First-principles data

When VWS4 (P-6m2) (at 1 GPa) is calculated with PBE+D3(BJ), the atomic volume is 16.7 Å³/atom.

When InSc₂N₃ (P3̄m1, No. 164) ((0001)-plane biaxial strain: +3%) is calculated with PBE, the atomic volume is 12.5 Å³/atom.

We ran PBE+U on Cr₂Ni₂O₇ (C2/m, No. 12) and found that its enthalpy of formation is -1.54 eV/atom.

We ran PBE on Mn₃CrO₆ (R3, No. 146) and found that its crystal density is 5.175 g/cc, its mean distance to the closest neighbouring atom is 1.955 Å, its unit-cell edge length a is 5.041 Å, its c-axis lattice parameter is 13.68 Å and its Mn-site bond distance averaged over the first neighbor shell is 2.000 Å.

We ran PBE0 on Zn₂SeTe (P4̄m2, No. 115) (+1% biaxial (100) strain at constant perpendicular cell length) and found that its calculated energy band gap is 2.54 eV. As measured, unstrained ZnSe0.5Te0.5 (alloy, F-43m) has a band gap of 2.3 eV.

When ScN (F-43m) (on the lattice of InN) is calculated with PBEsol, the Hill-averaged Poisson ratio is 0.299, the speed of sound (longitudinal, polycrystalline) is 7.287 km s⁻¹, the polycrystalline transverse sound velocity is 3.899 km s⁻¹ and the Debye temperature ΘD from the average sound velocity is 520.0 K. In experiments on unstrained ScN (Fm-3m), the Debye temperature is 721 K.

We ran GFN1-xTB (tight binding) on SnGeSi₆ (Pm, No. 6) (+1.5% strain applied along the [010] axis) and found that its atomic volume is 23.4 Å³/atom.

When Cs2TiWCl6 (P-3m1) is calculated with PET-MAD-S 1.6 (machine-learned potential), the B0 is 23 GPa.

When Al₃Sc₄N₇ (Immm, No. 71) ((001)-plane biaxial strain: +2.4%) is calculated with PBE, the hole eff. mass (directional harmonic avg.) is 0.514 m_0.

When K2BiNbO6 (Pmm2) is calculated with optB86b-vdW (remark: doubtful), the electronic DOS in a window of about ±0.2 eV centered on the Fermi energy is 0.146 states/eV per atom.

When NiCaLiF₆ (P3̄1c, No. 163) is calculated with PBE+U, the unit-cell edge length a is 5.142 Å and the c-axis lattice parameter is 9.810 Å. In the lab, NiCaLiF6 (P-31c) shows a = 5.06, c = 9.745 Å (Guinier-de Wolff X-ray powder diffraction).

When W₂SSe₃ (P6̄m2, No. 187) (-1% strain applied along the [112̄0] axis) is calculated with LDA, the atomic volume is 18.7 Å³/atom.

We ran PBE+U on K2CoZn2O4 (C2/c) and found that its unit-cell edge length a is 14.98 Å, its b is 6.484 Å, its c-axis lattice parameter is 5.815 Å and its lattice angle β of the conventional cell is 103.5 deg.

When Si2N2O (Cmc21) (+3% uniaxial strain along [010]) is calculated with PBE, the elastic strain energy is 7.381 meV/atom and the uniaxial tensile stress (negative in compression) is 6.731 GPa.

When H₂Mg₂SiO₅ (Imm2, No. 44) is calculated with r2SCAN, the crystal density is 2.291 g/cc, the mean distance to the closest neighbouring atom is 1.460 Å, the unit-cell edge length a is 8.470 Å, the b is 10.73 Å, the c-axis lattice parameter is 5.065 Å and the average of the 4 shortest interatomic distances from the Mg site is 1.953 Å.

We ran GW (G0W0@PBE) on cubic BaTiO3 (Pm-3m) and found that its calculated energy band gap is 3.07 eV. Experimentally, it has a band gap of 3.41 eV (thermal gap from high-temperature equilibrium conductivity (above 600 C), conductivity minimum vs PO2).